Relaxed structures from a DFT study of Ca on Zr's site in ZrSiO4 (I41/amd)

They can include metastable forms and reference structures, such as a clean host or a free molecule. Learned potentials proposed many of the starting structures, and made any amorphous part.

A periodic cell (CaO64Si16Zr15, charge -2), relaxed in r2SCAN with forces of up to 0.15 eV/Å left:
96
Lattice="6.6226 -6.6226 5.988 6.6226 6.6226 5.988 -6.6226 -6.6226 5.988" pbc="T T T"
O -1.228 -1.657 2.683
O 1.228 -1.656 2.683
Si 0 -1.657 3.742
Zr 3.317 1.66 3.743
O 3.296 -2.875 4.155
O 3.297 -0.438 4.155
O 0.001 -2.886 4.801
O 0.001 -0.43 4.801
Zr 0.001 -4.968 5.24
Si 3.265 -1.656 5.238
O -4.519 -4.976 5.657
O -2.087 -4.964 5.672
O 2.088 -4.964 5.671
O 4.521 -4.975 5.656
O 2.087 1.651 5.671
O 4.52 1.662 5.657
O 2.014 -1.657 6.269
O 4.413 -1.656 6.343
Si -3.312 -4.968 6.737
Si 3.313 -4.967 6.735
Zr -0.001 -1.653 6.748
Ca 6.623 -1.657 6.735
Si 3.311 1.654 6.736
Zr 6.623 4.966 6.724
O 6.625 -3.867 7.13
O 6.622 0.556 7.128
O 6.623 -6.265 7.202
O 0.001 -6.183 7.173
O 0.001 -3.752 7.154
O 6.623 2.951 7.204
O -3.315 -6.192 7.801
O 3.315 -6.191 7.801
O -3.303 -3.76 7.816
O 3.304 -3.76 7.816
O 3.303 0.446 7.815
O 3.315 2.878 7.8
Zr -3.313 -8.281 8.225
Zr 3.313 -8.28 8.229
Si 0.001 -4.96 8.24
Si 6.624 -5.015 8.235
Zr 3.356 -1.657 8.212
Si 6.623 1.701 8.237
O -1.226 -8.278 8.622
O 1.226 -8.278 8.621
O -1.225 -1.657 8.661
O 1.225 -1.657 8.661
O 5.334 -1.657 8.802
O 7.912 -1.656 8.803
O 5.404 -4.984 9.317
O 7.843 -4.985 9.318
O -1.233 -4.94 9.288
O 1.234 -4.939 9.288
O 5.401 1.669 9.316
O 7.843 1.669 9.317
Si 0.001 -8.279 9.707
Zr 3.309 -4.962 9.733
Si 0 -1.657 9.729
Zr 9.94 1.649 9.728
Zr 3.304 1.651 9.73
Si 6.623 -1.657 9.753
O 3.327 -9.499 10.143
O 3.327 -7.059 10.143
O 3.283 -2.888 10.17
O 9.962 -2.888 10.17
O 3.284 -0.424 10.171
O 9.963 -0.425 10.171
O 0 -9.568 10.657
O 0.001 -6.989 10.657
O 0 -2.881 10.799
O 6.623 -2.884 10.837
O 0 -0.432 10.799
O 6.623 -0.431 10.838
Zr 0.002 -11.545 11.247
Si 3.358 -8.279 11.224
Zr 0 -5.011 11.244
Zr 6.62 -4.97 11.233
Si 3.305 -1.657 11.221
Si 9.941 -1.657 11.22
O 2.102 -4.959 11.645
O 4.536 -4.971 11.659
O 2.21 -8.28 12.33
O 4.609 -8.28 12.257
O 2.094 -1.656 12.304
O 4.529 -1.656 12.286
O 8.717 -1.656 12.286
O 11.15 -1.657 12.305
Si 3.311 -4.968 12.723
Zr 6.621 -1.658 12.722
O 6.624 -6.184 13.144
O 6.624 -3.75 13.162
O 3.318 -6.176 13.802
O 3.307 -3.745 13.789
Zr 3.268 -8.277 14.2
Si 6.623 -4.975 14.227
O 5.391 -4.996 15.278
O 7.855 -4.996 15.278

A periodic cell (CaO64Si16Zr15), relaxed in r2SCAN with forces of up to 0.17 eV/Å left:
96
Lattice="6.6226 -6.6226 5.988 6.6226 6.6226 5.988 -6.6226 -6.6226 5.988" pbc="T T T"
O -1.196 -1.719 2.647
O 1.241 -1.674 2.728
Si -0.017 -1.679 3.754
Zr 3.308 1.643 3.759
O 3.303 -2.856 4.16
O 3.248 -0.429 4.168
O -0.098 -2.883 4.845
O -0.105 -0.46 4.825
Zr -0.01 -4.984 5.239
Si 3.201 -1.647 5.247
O -4.52 -4.962 5.664
O -2.091 -4.944 5.677
O 2.077 -4.9 5.656
O 4.516 -4.949 5.654
O 4.533 1.633 5.661
O 2.093 1.653 5.681
O 1.938 -1.676 6.262
O 4.349 -1.597 6.351
Si -3.313 -4.941 6.747
Si 3.301 -4.932 6.724
Zr -0.052 -1.669 6.737
Si 3.321 1.647 6.744
Zr 6.669 4.956 6.748
Ca 6.465 -1.743 6.826
O 6.675 -3.901 7.137
O 6.609 0.531 7.08
O 6.616 -6.288 7.222
O 0.049 -6.195 7.158
O -0.072 -3.754 7.2
O 6.644 2.918 7.179
O -3.292 -6.165 7.82
O 3.297 -6.173 7.755
O -3.35 -3.72 7.827
O 3.303 -3.728 7.817
O 3.282 0.445 7.833
O 3.352 2.877 7.796
Zr 3.376 -8.268 8.154
Si 0.009 -4.994 8.248
Zr 3.324 -1.634 8.249
Si 6.615 1.661 8.223
Zr -3.289 -8.262 8.262
Si 6.639 -5.036 8.253
O 1.29 -8.414 8.563
O 1.216 -1.663 8.644
O -1.217 -1.654 8.669
O 7.914 -1.674 8.732
O -1.152 -8.134 8.756
O 5.33 -1.668 8.83
O 1.237 -4.953 9.307
O 5.416 -4.954 9.321
O 7.846 -5.031 9.345
O 5.396 1.641 9.306
O 7.829 1.666 9.309
O -1.18 -5.089 9.363
Si 0.131 -8.46 9.672
Zr 3.335 -4.905 9.707
Si 0.022 -1.657 9.731
Si 6.645 -1.67 9.749
Zr 3.295 1.656 9.734
Zr 9.931 1.683 9.731
O 3.481 -7.002 10.001
O 3.27 -9.468 10.125
O 3.29 -2.86 10.195
O 10.008 -2.882 10.186
O 3.29 -0.412 10.196
O 9.977 -0.422 10.186
O -0.042 -9.632 10.701
O 0.68 -7.204 10.767
O 0.016 -2.884 10.799
O 6.672 -2.888 10.838
O 0.026 -0.458 10.816
O 6.669 -0.442 10.825
Si 3.264 -8.169 11.059
Zr 6.614 -4.975 11.245
Si 9.979 -1.651 11.238
Zr -0.003 -11.621 11.265
Zr 0.034 -4.909 11.278
Si 3.336 -1.637 11.257
O 2.117 -4.933 11.641
O 1.717 -7.803 11.683
O 4.536 -4.978 11.666
O 8.749 -1.656 12.274
O 11.197 -1.653 12.294
O 2.128 -1.646 12.346
O 4.563 -1.642 12.328
O 4.195 -8.254 12.356
Si 3.317 -4.961 12.736
Zr 6.659 -1.665 12.705
O 6.6 -6.209 13.139
O 6.584 -3.757 13.182
O 3.243 -6.188 13.804
O 3.344 -3.738 13.809
Si 6.605 -5.001 14.231
Zr 3.314 -8.257 14.352
O 5.377 -5.049 15.283
O 7.84 -5.005 15.282

A periodic cell (CaO168Si42Zr41, charge -2), relaxed in r2SCAN with forces of up to 0.10 eV/Å left:
252
Lattice="-13.2452 0 5.988 -6.6226 -13.2452 0 3.3113 3.3113 14.9701" pbc="T T T"
O -4.403 -8.279 0.357
Si -3.307 -4.963 0.749
O -6.624 -10.499 1.141
O -6.622 -12.908 1.223
O -9.928 -12.817 1.817
O -3.292 -6.169 1.835
O -3.316 -3.739 1.819
Si -6.623 -11.648 2.247
Si -6.624 -4.91 2.247
Zr -3.311 -1.655 2.249
O -1.226 -1.687 2.681
O -5.396 -1.623 2.68
O -7.912 -8.278 2.815
O -5.328 -8.279 2.815
O -12.029 -11.6 3.317
O -7.84 -11.618 3.334
O -7.841 -4.938 3.333
O -5.406 -4.939 3.333
Zr -9.933 -11.582 3.742
Zr -9.934 -4.974 3.742
Zr -3.315 -4.973 3.743
Si -6.621 -1.64 3.743
Si -6.62 -8.278 3.762
O -9.965 -9.514 4.191
O -9.966 -7.042 4.192
O -3.273 -7.042 4.194
O -9.933 -2.876 4.165
O -3.315 -2.877 4.173
O -3.306 -0.435 4.172
O -13.207 -9.501 4.806
O -13.207 -7.051 4.807
O -6.62 -2.861 4.816
O -6.622 -0.428 4.825
O -0.003 -0.45 4.817
O -6.619 -9.501 4.854
O -6.62 -7.055 4.854
Zr -13.242 -11.582 5.239
Zr -6.623 -11.587 5.239
Si -9.935 -8.279 5.237
Zr -13.242 -4.97 5.236
Zr -6.626 -4.969 5.237
Si -9.932 -1.66 5.24
Si -3.311 -1.655 5.241
O -17.758 -11.608 5.653
O -15.326 -11.587 5.67
O -11.155 -11.602 5.669
O -8.713 -11.59 5.672
O -11.156 -4.953 5.67
O -8.715 -4.964 5.672
O -4.534 -4.965 5.672
O -2.089 -4.956 5.674
O -15.24 -8.279 6.262
O -11.141 -8.28 6.329
O -8.715 -8.279 6.314
O -4.521 -8.279 6.316
O -11.149 -1.671 6.314
O -8.713 -1.659 6.312
O -4.53 -1.654 6.315
O -2.092 -1.658 6.315
Si -16.551 -11.594 6.737
Si -9.935 -11.592 6.737
Zr -13.23 -8.279 6.744
Zr -6.621 -8.279 6.735
Si -9.936 -4.965 6.739
Si -3.313 -4.965 6.74
Zr -13.247 -1.672 6.728
Zr -6.625 -1.653 6.733
O -13.232 -10.375 7.163
O -6.623 -10.373 7.174
O -13.234 -6.19 7.164
O -6.628 -6.185 7.172
O -13.246 -3.758 7.159
O -6.628 -3.744 7.161
O -6.622 0.432 7.167
O 0 0.433 7.163
O -16.537 -10.389 7.823
O -9.934 -10.374 7.812
O -9.936 -6.185 7.812
O -3.312 -6.187 7.809
O -9.931 -3.749 7.816
O -3.316 -3.743 7.81
O -9.934 0.425 7.804
O -3.311 0.434 7.809
Si -13.243 -11.593 8.235
Zr -16.598 -8.279 8.212
Zr -9.936 -8.28 8.23
Zr -3.311 -8.279 8.233
Si -13.245 -4.972 8.234
Si -6.628 -4.962 8.234
Zr -9.939 -1.656 8.236
Zr -3.313 -1.655 8.239
Si 0 1.651 8.237
O -14.466 -8.282 8.653
O -12.02 -8.281 8.676
O -7.846 -8.279 8.658
O -5.404 -8.282 8.659
O -12.019 -1.688 8.671
O -7.845 -1.658 8.656
O -5.406 -1.653 8.657
O -1.22 -1.653 8.657
O -18.649 -11.619 9.321
O -14.459 -11.597 9.31
O -12.023 -11.591 9.307
O -14.461 -4.962 9.311
O -12.025 -4.97 9.306
O -7.847 -4.963 9.308
O -5.406 -4.961 9.297
O -1.221 1.647 9.307
O 1.22 1.653 9.308
Zr -16.558 -11.582 9.731
Si -13.258 -8.282 9.729
Si -6.626 -8.282 9.728
Zr -9.936 -4.966 9.736
Zr -3.313 -4.966 9.735
Si -13.247 -1.67 9.731
Si -6.627 -1.654 9.728
Si 0.001 -1.653 9.729
Zr -3.312 1.654 9.732
O -3.313 -0.432 10.144
O -16.519 -9.515 10.182
O -9.929 -9.501 10.156
O -9.932 -7.06 10.155
O -3.313 -7.068 10.152
O -9.93 -2.876 10.161
O -3.313 -2.865 10.153
O -9.93 -0.437 10.153
O -13.25 -9.501 10.806
O -6.635 -9.505 10.795
O -13.252 -7.062 10.805
O -6.626 -7.06 10.795
O -13.245 -2.883 10.812
O -6.627 -2.873 10.797
O -6.632 -0.433 10.797
O 0.01 -0.431 10.796
Si -16.546 -8.278 11.227
Si -9.933 -8.28 11.226
Si -3.312 -8.288 11.229
Zr -13.25 -4.97 11.226
Zr -6.621 -4.966 11.23
Si -9.932 -1.653 11.228
Si -3.312 -1.646 11.231
Zr -6.626 1.652 11.228
Zr 0 1.653 11.232
O -11.164 -4.969 11.644
O -4.535 -4.967 11.615
O -2.089 -4.967 11.614
O -2.095 1.65 11.649
O -17.776 -11.595 11.659
O -15.334 -11.601 11.658
O -8.73 -4.967 11.652
O -4.532 1.652 11.651
O 2.094 1.664 11.65
O -15.331 -8.278 12.313
O -11.157 -8.282 12.292
O -8.715 -8.278 12.298
O -4.549 -8.317 12.274
O -8.715 -1.652 12.302
O -11.155 -1.649 12.296
O -4.548 -1.618 12.276
O -2.076 -1.617 12.275
Zr -13.245 -8.28 12.724
Zr -6.617 -8.276 12.724
Si -9.95 -4.967 12.724
Si -3.311 -4.967 12.707
Zr -13.244 -1.655 12.721
Zr -6.616 -1.657 12.725
Zr -0.007 -1.658 12.725
Si -3.313 1.645 12.728
Si -9.933 1.651 12.726
O -13.247 -10.369 13.149
O -6.633 -10.373 13.144
O -13.245 -6.187 13.147
O -6.651 -6.184 13.132
O -13.243 -3.747 13.149
O -6.651 -3.748 13.133
O -6.631 0.441 13.147
O 0.008 0.44 13.145
O -3.312 -6.26 13.653
O -3.312 -3.674 13.653
O -16.555 -10.373 13.796
O -9.937 -10.363 13.783
O -9.97 -6.193 13.786
O -9.97 -3.74 13.785
O -9.936 0.434 13.8
O -3.313 0.436 13.803
Zr -9.935 -8.274 14.218
Zr -3.311 -8.235 14.243
Si -13.249 -4.967 14.22
Si -6.679 -4.966 14.219
Zr -9.935 -1.659 14.221
Zr -3.311 -1.699 14.242
Si -6.626 1.657 14.222
Si -0.001 1.656 14.221
O -14.463 -8.281 14.648
O -12.028 -8.28 14.64
O -7.852 -8.276 14.65
O -5.422 -8.297 14.632
O -12.028 -1.651 14.641
O -5.422 -1.636 14.633
O -1.201 -1.636 14.634
O -7.853 -1.655 14.651
O -7.94 -4.965 15.24
O -14.473 -4.967 15.28
O -12.038 -4.967 15.298
O -5.529 -4.966 15.324
O 1.217 1.645 15.293
O -7.846 1.658 15.293
O -5.408 1.667 15.293
O -1.219 1.667 15.293
Si -13.243 -8.28 15.719
Si -6.627 -8.282 15.718
Zr -9.948 -4.964 15.73
Ca -3.31 -4.968 15.719
Si -6.627 -1.649 15.719
Zr -9.933 1.656 15.719
Zr -3.312 1.672 15.71
O -16.556 -9.502 16.131
O -9.939 -9.486 16.137
O -9.947 -7.057 16.143
O -9.947 -2.865 16.141
O -3.311 -2.748 16.111
O -9.939 -0.43 16.145
O -3.312 -0.339 16.192
O -13.236 -9.5 16.787
O -13.243 -7.058 16.785
O -6.641 -7.075 16.802
O -13.245 -2.873 16.784
O -6.64 -2.855 16.803
O -6.621 -0.423 16.785
Si -9.938 -8.274 17.216
Zr -13.247 -4.966 17.218
Zr -6.577 -4.966 17.192
Si -9.938 -1.65 17.217
Zr -6.618 1.658 17.219
O -8.703 -4.964 17.624
O -8.714 1.662 17.639
O -11.144 -4.964 17.652
O -4.535 1.687 17.65
O -15.322 -8.314 18.264
O -11.154 -8.277 18.291
O -11.156 -1.654 18.289
O -8.717 -1.641 18.286
Zr -13.252 -8.277 18.714
Si -9.907 -4.964 18.709
Si -9.932 1.668 18.715
O -13.22 -6.185 19.123
O -13.221 -3.748 19.123
O -6.619 2.872 19.14
O -9.934 0.433 19.773
O -9.932 2.877 19.792
Si -13.188 -4.967 20.209
O -12.016 -1.658 20.639

A periodic cell (CaO168Si42Zr41), relaxed in r2SCAN:
252
Lattice="-13.2452 0 5.988 -6.6226 -13.2452 0 3.3113 3.3113 14.9701" pbc="T T T"
Si -3.304 -4.976 0.749
O -6.597 -10.538 1.146
O -6.635 -12.929 1.214
O -9.943 -12.811 1.82
O -3.36 -6.196 1.832
O -3.306 -3.754 1.82
Si -6.627 -4.941 2.223
Zr -3.309 -1.653 2.242
Si -6.625 -11.682 2.256
O -5.335 -8.279 2.746
O -1.226 -1.698 2.672
O -5.399 -1.636 2.677
O -7.921 -8.285 2.838
O -12.04 -11.577 3.326
O -7.844 -11.625 3.335
O -7.841 -4.966 3.31
O -5.412 -4.96 3.312
Zr -9.938 -11.583 3.745
Zr -9.932 -4.975 3.738
Zr -3.327 -4.952 3.742
Si -6.622 -1.652 3.745
Si -6.609 -8.283 3.763
O -9.986 -9.513 4.191
O -3.265 -7.056 4.215
O -9.982 -7.048 4.19
O -9.932 -2.879 4.165
O -3.324 -2.876 4.165
O -3.316 -0.435 4.165
O -13.31 -9.489 4.832
O -6.584 -9.506 4.844
O -13.319 -7.08 4.816
O -6.589 -7.061 4.847
O -6.622 -2.874 4.815
O -0.006 -0.455 4.81
O -6.629 -0.436 4.822
Zr -13.258 -11.6 5.242
Zr -6.631 -11.591 5.244
Si -9.961 -8.281 5.24
Zr -13.245 -4.977 5.227
Zr -6.625 -4.975 5.238
Si -9.931 -1.66 5.237
Si -3.317 -1.654 5.235
O -17.77 -11.601 5.645
O -15.344 -11.554 5.674
O -11.172 -11.598 5.675
O -8.726 -11.592 5.67
O -11.16 -4.97 5.669
O -8.714 -4.971 5.662
O -4.531 -4.968 5.659
O -2.09 -4.959 5.661
O -11.19 -8.281 6.316
O -8.739 -8.281 6.314
O -4.522 -8.281 6.337
O -11.148 -1.67 6.311
O -8.712 -1.656 6.313
O -4.534 -1.653 6.311
O -2.096 -1.659 6.303
O -15.671 -8.257 6.358
Si -16.572 -11.564 6.74
Si -9.946 -11.592 6.739
Zr -13.259 -8.29 6.725
Zr -6.629 -8.278 6.741
Si -9.934 -4.97 6.733
Si -3.311 -4.968 6.729
Zr -13.245 -1.701 6.727
Zr -6.623 -1.661 6.74
O -13.25 -3.784 7.15
O -13.275 -10.367 7.167
O -6.635 -10.366 7.169
O -13.269 -6.22 7.155
O -6.612 -6.184 7.177
O -6.61 -3.749 7.17
O -6.631 0.435 7.163
O -0.002 0.442 7.151
O -9.945 -10.374 7.812
O -16.631 -10.339 7.816
O -9.935 -6.191 7.804
O -3.315 -6.186 7.807
O -9.926 -3.751 7.806
O -3.319 -3.748 7.801
O -3.319 0.435 7.816
O -9.936 0.454 7.807
Si -13.258 -11.593 8.236
Zr -9.934 -8.282 8.233
Si -13.254 -4.996 8.225
Si -6.611 -4.965 8.248
Zr -9.933 -1.655 8.227
Zr -3.31 -1.655 8.229
Si -0.006 1.656 8.232
Zr -3.315 -8.287 8.25
Zr -16.554 -8.269 8.37
O -14.46 -8.291 8.641
O -12.031 -8.293 8.645
O -1.222 -1.619 8.629
O -7.848 -8.266 8.66
O -5.409 -8.283 8.658
O -12.018 -1.692 8.661
O -7.837 -1.652 8.663
O -5.397 -1.663 8.657
O -18.657 -11.652 9.332
O -14.478 -11.594 9.306
O -12.035 -11.589 9.305
O -14.476 -4.987 9.294
O -12.03 -4.988 9.288
O -7.832 -4.964 9.316
O -5.393 -4.964 9.335
O -1.226 1.648 9.305
O 1.217 1.658 9.301
Zr -16.574 -11.604 9.738
Si -13.239 -8.292 9.724
Si -6.626 -8.27 9.73
Zr -9.928 -4.97 9.718
Zr -3.298 -4.969 9.7
Si -13.246 -1.674 9.722
Si -6.614 -1.659 9.731
Si 0 -1.628 9.694
Zr -3.316 1.649 9.732
O -9.937 -7.064 10.146
O -9.922 -2.879 10.147
O -3.263 -2.885 10.145
O -9.925 -0.441 10.145
O -16.509 -9.504 10.203
O -9.935 -9.504 10.152
O -3.353 -7.066 10.17
O -3.342 -0.447 10.175
O -13.253 -9.508 10.796
O -6.642 -9.493 10.796
O -13.251 -7.071 10.788
O -6.604 -7.05 10.803
O -13.245 -2.891 10.794
O -6.609 -2.877 10.804
O -6.59 -0.445 10.811
O 0.009 -0.419 10.782
Si -9.931 -8.281 11.221
Si -3.323 -8.305 11.23
Zr -13.245 -4.974 11.202
Zr -6.618 -4.961 11.248
Si -9.925 -1.66 11.218
Si -3.295 -1.679 11.234
Zr -6.626 1.648 11.229
Zr 0.003 1.675 11.221
Si -16.54 -8.281 11.273
O -2.031 -5.104 11.541
O -11.153 -4.967 11.624
O -8.716 -4.973 11.642
O -2.092 1.656 11.65
O 2.093 1.651 11.644
O -17.774 -11.596 11.655
O -15.334 -11.611 11.654
O -4.466 -4.837 11.74
O -4.532 1.658 11.654
O -15.322 -8.279 12.334
O -11.154 -8.286 12.287
O -8.714 -8.273 12.293
O -4.55 -8.347 12.286
O -11.147 -1.651 12.283
O -8.707 -1.652 12.292
O -2.067 -1.631 12.292
O -4.482 -1.769 12.351
Zr -13.236 -8.289 12.723
Zr -6.619 -8.276 12.726
Si -3.182 -5.154 12.662
Si -9.943 -4.966 12.707
Zr -6.617 -1.664 12.728
Zr -13.243 -1.649 12.701
Zr 0.021 -1.609 12.682
Si -9.932 1.649 12.724
Si -3.31 1.672 12.72
O -13.247 -10.379 13.144
O -6.633 -10.364 13.146
O -13.234 -6.192 13.114
O -6.638 -6.18 13.137
O -13.234 -3.74 13.117
O -6.685 -3.747 13.137
O 0.008 0.454 13.14
O -6.608 0.428 13.15
O -3.339 -6.329 13.694
O -16.552 -10.375 13.793
O -9.932 -10.357 13.792
O -9.966 -6.19 13.772
O -2.627 -3.894 13.751
O -9.958 -3.742 13.771
O -9.932 0.432 13.797
O -3.31 0.453 13.8
Zr -9.932 -8.266 14.213
Si -13.243 -4.966 14.169
Si -6.705 -4.964 14.22
Zr -9.929 -1.659 14.209
Si -6.617 1.65 14.221
Si 0 1.666 14.221
Zr -3.321 -8.325 14.256
Zr -3.278 -1.576 14.265
O -12.025 -8.294 14.63
O -7.853 -8.267 14.648
O -5.422 -8.299 14.641
O -7.837 -1.661 14.641
O -5.4 -1.659 14.637
O -12.022 -1.63 14.616
O -1.189 -1.62 14.621
O -14.463 -8.279 14.652
O -1.591 -4.488 14.66
O -14.463 -4.967 15.23
O -12.029 -4.97 15.248
O -7.948 -4.986 15.256
O -5.551 -4.917 15.318
O -7.839 1.65 15.288
O 1.217 1.643 15.291
O -5.396 1.662 15.29
O -1.221 1.664 15.291
Si -13.236 -8.292 15.712
Si -6.632 -8.276 15.721
Zr -9.944 -4.969 15.708
Si -6.618 -1.66 15.717
Zr -9.932 1.65 15.711
Zr -3.309 1.697 15.726
Ca -3.45 -5.053 15.814
O -3.316 -2.758 16.047
O -16.555 -9.507 16.125
O -9.937 -9.483 16.147
O -9.949 -7.056 16.136
O -9.948 -2.877 16.131
O -9.918 -0.439 16.131
O -3.3 -0.362 16.16
O -13.256 -2.861 16.72
O -13.233 -9.507 16.788
O -13.216 -7.066 16.77
O -6.635 -7.063 16.8
O -6.649 -2.864 16.804
O -6.613 -0.433 16.782
Zr -13.204 -4.962 17.11
Si -9.944 -8.265 17.22
Zr -6.61 -4.962 17.218
Si -9.924 -1.657 17.201
Zr -6.62 1.651 17.214
O -11.145 -5.006 17.603
O -8.712 1.645 17.634
O -4.53 1.672 17.644
O -8.716 -4.966 17.651
O -15.331 -8.32 18.264
O -11.164 -8.273 18.293
O -8.715 -1.672 18.286
O -11.146 -1.635 18.268
Zr -13.26 -8.285 18.706
Si -9.946 -4.979 18.699
Si -9.932 1.64 18.704
O -13.079 -3.698 18.966
O -13.29 -6.162 19.091
O -6.618 2.873 19.138
O -9.935 0.412 19.768
O -9.93 2.843 19.788
Si -13.289 -4.864 20.03
O -12.016 -1.679 20.636

A periodic cell (CaO64Si16Zr15), relaxed in HSE06 with forces of up to 0.14 eV/Å left:
96
Lattice="6.6226 -6.6226 5.988 6.6226 6.6226 5.988 -6.6226 -6.6226 5.988" pbc="T T T"
O -1.196 -1.711 2.65
O 1.237 -1.671 2.724
Si -0.017 -1.677 3.756
Zr 3.309 1.641 3.762
O 3.301 -2.855 4.156
O 3.261 -0.434 4.164
O -0.094 -2.879 4.849
O -0.101 -0.464 4.833
Zr -0.007 -4.981 5.241
Si 3.207 -1.649 5.247
O 4.514 -4.948 5.648
O -4.515 -4.959 5.661
O -2.093 -4.944 5.675
O 2.082 -4.903 5.653
O 2.099 1.648 5.677
O 4.53 1.633 5.656
O 1.943 -1.672 6.262
O 4.346 -1.604 6.357
Si -3.312 -4.94 6.749
Si 3.303 -4.932 6.723
Zr -0.038 -1.67 6.732
Si 3.323 1.645 6.745
Ca 6.46 -1.74 6.832
Zr 6.667 4.964 6.754
O 6.667 -3.902 7.134
O 6.608 0.546 7.073
O 6.619 -6.284 7.222
O 0.046 -6.191 7.16
O -0.064 -3.757 7.192
O 6.642 2.923 7.177
O -3.29 -6.162 7.826
O 3.299 -6.167 7.758
O -3.347 -3.728 7.838
O 3.307 -3.731 7.821
O 3.287 0.445 7.838
O 3.353 2.871 7.8
Zr 3.375 -8.269 8.153
Si 6.614 1.667 8.223
Zr -3.292 -8.263 8.266
Si 0.011 -4.989 8.251
Si 6.639 -5.032 8.255
Zr 3.33 -1.635 8.255
O 1.283 -8.422 8.553
O 1.218 -1.663 8.643
O -1.149 -8.16 8.739
O -1.207 -1.655 8.659
O 7.915 -1.67 8.736
O 5.337 -1.664 8.831
O 5.419 -4.955 9.327
O 7.844 -5.027 9.349
O 1.236 -4.945 9.313
O 5.4 1.644 9.311
O 7.825 1.669 9.312
O -1.175 -5.075 9.367
Si 0.128 -8.473 9.663
Zr 3.334 -4.907 9.703
Si 0.025 -1.653 9.729
Zr 3.298 1.657 9.733
Zr 9.931 1.683 9.735
Si 6.649 -1.667 9.755
O 3.463 -7.006 9.997
O 3.265 -9.463 10.115
O 3.294 -2.857 10.193
O 10.013 -2.878 10.185
O 3.292 -0.416 10.193
O 9.985 -0.426 10.182
O -0.041 -9.642 10.694
O 0.682 -7.228 10.763
O 0.017 -2.875 10.805
O 6.67 -2.882 10.847
O 0.027 -0.457 10.816
O 6.666 -0.444 10.835
Si 3.241 -8.171 11.057
Zr 6.616 -4.976 11.242
Si 9.98 -1.651 11.239
Zr -0.004 -11.62 11.267
Zr 0.033 -4.897 11.28
Si 3.336 -1.637 11.258
O 1.677 -7.812 11.64
O 2.119 -4.933 11.64
O 4.532 -4.982 11.664
O 8.756 -1.654 12.278
O 11.193 -1.652 12.301
O 4.557 -1.642 12.336
O 4.154 -8.253 12.362
O 2.131 -1.647 12.351
Si 3.317 -4.965 12.738
Zr 6.657 -1.664 12.703
O 6.603 -6.208 13.135
O 6.588 -3.768 13.17
O 3.246 -6.182 13.816
O 3.341 -3.744 13.814
Si 6.608 -5.003 14.23
Zr 3.318 -8.26 14.362
O 5.381 -5.046 15.282
O 7.84 -5.007 15.284

A periodic cell (CaO64Si16Zr15, charge -2), relaxed in HSE06:
96
Lattice="6.6226 -6.6226 5.988 6.6226 6.6226 5.988 -6.6226 -6.6226 5.988" pbc="T T T"
O -1.225 -1.656 2.679
O 1.225 -1.656 2.68
Si 0 -1.657 3.742
Zr 3.316 1.659 3.741
O 3.296 -2.872 4.153
O 3.296 -0.441 4.153
O 0 -2.882 4.804
O 0 -0.431 4.804
Zr 0 -4.966 5.241
Si 3.263 -1.656 5.24
O -4.516 -4.975 5.652
O -2.091 -4.964 5.667
O 2.092 -4.965 5.667
O 4.516 -4.974 5.652
O 2.092 1.651 5.667
O 4.516 1.661 5.652
O 2.015 -1.657 6.274
O 4.405 -1.656 6.351
Si -3.312 -4.968 6.736
Si 3.312 -4.968 6.736
Zr 0 -1.657 6.75
Ca 6.623 -1.656 6.736
Si 3.312 1.654 6.736
Zr 6.623 4.966 6.721
O 6.623 -3.874 7.12
O 6.623 0.561 7.121
O 6.623 -6.265 7.198
O 0 -6.18 7.168
O 0 -3.757 7.15
O 6.623 2.952 7.199
O -3.315 -6.188 7.805
O 3.315 -6.187 7.805
O -3.305 -3.763 7.82
O 3.305 -3.763 7.82
O 3.305 0.45 7.819
O 3.315 2.874 7.804
Zr -3.312 -8.279 8.229
Zr 3.313 -8.279 8.23
Si 0 -4.962 8.239
Si 6.623 -5.016 8.232
Zr 3.355 -1.656 8.217
Si 6.623 1.703 8.232
O -1.222 -8.279 8.616
O 1.222 -8.28 8.616
O -1.221 -1.657 8.657
O 1.221 -1.657 8.657
O 5.334 -1.657 8.802
O 7.912 -1.657 8.803
O 5.408 -4.983 9.318
O 7.838 -4.984 9.319
O -1.229 -4.941 9.292
O 1.23 -4.941 9.292
O 5.408 1.67 9.319
O 7.839 1.67 9.319
Si 0 -8.279 9.706
Zr 3.307 -4.964 9.731
Si 0 -1.657 9.73
Zr 3.308 1.651 9.73
Zr 9.939 1.651 9.729
Si 6.623 -1.656 9.754
O 3.327 -9.495 10.141
O 3.327 -7.064 10.141
O 3.285 -2.886 10.168
O 9.961 -2.886 10.168
O 3.285 -0.427 10.168
O 9.962 -0.427 10.168
O 0 -9.568 10.657
O 0 -6.99 10.657
O 0 -2.878 10.803
O 6.623 -2.879 10.843
O 0 -0.436 10.803
O 6.623 -0.435 10.844
Zr 0 -11.548 11.242
Si 3.36 -8.279 11.227
Zr 0.001 -5.011 11.244
Zr 6.623 -4.969 11.23
Si 3.306 -1.656 11.221
Si 9.94 -1.656 11.221
O 2.107 -4.961 11.64
O 4.532 -4.972 11.655
O 2.218 -8.279 12.339
O 4.609 -8.279 12.261
O 2.1 -1.656 12.309
O 4.524 -1.657 12.292
O 8.722 -1.656 12.292
O 11.145 -1.656 12.31
Si 3.311 -4.968 12.724
Zr 6.623 -1.657 12.724
O 6.623 -6.179 13.139
O 6.623 -3.755 13.156
O 3.318 -6.173 13.808
O 3.308 -3.748 13.793
Zr 3.268 -8.279 14.204
Si 6.623 -4.974 14.227
O 5.393 -4.995 15.28
O 7.853 -4.995 15.28
